In experiments on InN (F-43m), the highest zone-centre phonon is 457 cm⁻¹ (film, Raman scattering). At the r²SCAN level, rock-salt InN (space group Fm-3m) (+3% uniaxial strain along [110]) (remark: without LO-TO splitting) shows a highest phonon wavenumber at q = 0 (without LO–TO splitting) of 336 cm^-1. At the r²SCAN level, In₄AsP₃ (space group #8) (keeping the In₄SbP₃ lattice) (remark: without LO-TO splitting) shows a highest phonon wavenumber at q = 0 (without LO–TO splitting) of 299 cm^-1. Measurements on unstrained CoSi (P213) find a highest zone-centre phonon of 420 cm⁻¹ (single crystal, infrared reflectivity). According to GGA-PBEsol, B20 CoSi (-1.5% [111] uniaxial strain) (remark: without LO-TO splitting) has a highest phonon wavenumber at q = 0 (without LO–TO splitting) of 449 cm^-1. According to GGA-PBEsol, TiGeO₄ (space group #12) (remark: without LO-TO splitting) has a highest phonon wavenumber at q = 0 (without LO–TO splitting) of 792 cm^-1. According to GGA-PBEsol, Ge₃S₂Te (space group #164) (remark: without LO-TO splitting) has a highest phonon wavenumber at q = 0 (without LO–TO splitting) of 243 cm^-1. When AgInSe2 (I-42d) is measured, the highest zone-centre phonon is 219 cm⁻¹ (single crystal, polarised far-infrared reflectivity at room temperature). According to GGA-PBEsol, CuAu-ordered AgInSe2 (space group P-4m2) (remark: without LO-TO splitting) has a highest phonon wavenumber at q = 0 (without LO–TO splitting) of 204 cm^-1. According to GGA-PBEsol, Cu₂SnTe₃ (space group #44) (remark: without LO-TO splitting) has a highest phonon wavenumber at q = 0 (without LO–TO splitting) of 184 cm^-1. According to HSE06, Sc₂ZrIn (space group #123) (+2% equibiaxial strain in (001)) (remark: without LO-TO splitting) has a highest phonon wavenumber at q = 0 (without LO–TO splitting) of 217 cm^-1.